Simulation summary

AgZnInSe3 [Cm] | r²SCAN+rVV10 | computed band gap 0.35 eV
CdSb-type ZnAs | an optimally tuned hybrid with spin-orbit coupling | computed band gap 0.81 eV [lab value: band gap 0.9 eV (diffuse reflectance)]